Simulation summary

At the DFT-LDA level, Zr2InB (P63/mmc) shows a DOS near EF (about ±0.2 eV) of 0.733 states/eV per atom.
According to DFT-LDA, tetragonal cesium superoxide (at p = 4 GPa) (remark: without LO-TO splitting) has an ω_max(Γ) of 1217 cm⁻¹. Experiment gives CsO2 (I4/mmm) at ambient pressure a highest zone-centre phonon of 1136 cm⁻¹ (single crystal, Raman).
At the GGA-PBEsol level, B2 GaCo (remark: without LO-TO splitting) shows an ω_max(Γ) of 245 cm⁻¹.
According to GGA-PBEsol, a two-dimensional crystal of GeSSe (cell parameters taken from SnSSe) has a calculated electronic band gap of 0.4 eV.
According to GGA-PBEsol, AuCu2Sn (P-6m2) has a DOS near EF (about ±0.2 eV) of 0.412 states/eV per atom and a mean Fermi velocity ⟨vF⟩ of 9.641 10⁵ m/s.
According to GGA-PBEsol, Ca2BaF6 (P-3m1) (remark: without LO-TO splitting) has an ω_max(Γ) of 389 cm⁻¹.
According to HSE06@PBE, InCsCl2 (Cmcm) has a calculated minimum direct band gap of 2.678 eV.
At the GGA-PBEsol level, Ga3In2PAs4 (R3m) shows a cell parameter a of 4.096 Å, a cell parameter along the c axis of 50.25 Å, a volumetric mass density of 5.251 g/cc and a mean nearest-neighbour distance of 2.458 Å.
At the GGA-PBEsol level, MgCu3PdV3 (P4mm) (under biaxial strain of +1.2% in the (001) plane) shows a calculated electronic band gap of 0.0 eV.
According to EAM (force field), Pb2AlCo2 (P-3m1) (under biaxial strain of +1% in the (0001) plane) has a total energy per atom referenced to zero strain of 0.912 meV atom⁻¹ and a mean in-plane normal stress in the tension-positive convention of 0.667 GPa.
According to PW91, LiRb2Te3 (Cmcm) has a calculated electronic band gap of 0.0 eV.
At the GGA-PBEsol level, CuAgSc2Cl8 (P-4) (+4.5% biaxial (110) strain at constant perpendicular cell length) (remark: doubtful) shows a reciprocal of the direction-averaged inverse hole effective mass of 7.468 m0.
At the GGA-PBEsol level, Al2GaInO6 (R32) (0% unlike-species pairs, R32 ordering) shows a ΔHf of -2.4 eV per atom.
According to HSEsol, lanthanum indate (R-3c) has a calculated minimum direct band gap of 4.427 eV.
At the r²SCAN level, Ni2FeMn (Pmmm) shows a DOS near EF (about ±0.4 eV) of 0.572 states/eV per atom and a maximum local spin moment of 3.481 μB.
According to DFT-LDA, NiPtMn2 (Pmmm) (under biaxial strain of +1.5% in the (001) plane) (remark: doubtful) has an atomic volume of 12 Å³ per atom.
According to r2SCAN+D3(BJ), ZrSn2S6 (C2/m) (-0.75% biaxial strain in the (001) plane) has an atomic volume of 23 Å³ per atom.
At the GGA-PBEsol level, PdSeS (P2_1/c) (under biaxial strain of -0.8% in the (010) plane) shows a total energy per atom referenced to zero strain of 1.315 meV atom⁻¹ and a mean in-plane normal stress in the tension-positive convention of -1.323 GPa.
According to GFN1-xTB (tight binding), CuPt-ordered Ga2PAs has a lowest zone-centre optic mode frequency (negative when imaginary) of 58.98 cm⁻¹.
According to EAM (force field), Fe2Pt3Ni3 (P-4m2) has an elastic modulus C44 of 85.77 GPa, a νH of 0.375, a polycrystalline longitudinal sound velocity of 4.226 km/s, an aggregate shear-wave velocity VS of 1.888 km/s and a θD from elastic constants of 275.6 K.
At the MACE-MPA-0 (machine-learned potential) level, InGa2Al2Sb5 (Imm2) shows a lowest zone-centre optic mode frequency (negative when imaginary) of 41.98 cm⁻¹.
At the PET-OMat-S (machine-learned potential) level, CoCrTe4 (P21/c) shows a ΔHf of -0.2 eV per atom.
At the GGA-PBE level, α-quartz silica (+1% strain applied along the [1-100] axis) shows a mean lateral strain ε_lat of -0.105 %.
According to PET-OMat-S (machine-learned potential), CoIrMn2 (C2/m) (remark: not the ground state) has a ΔHf of 0.0 eV per atom.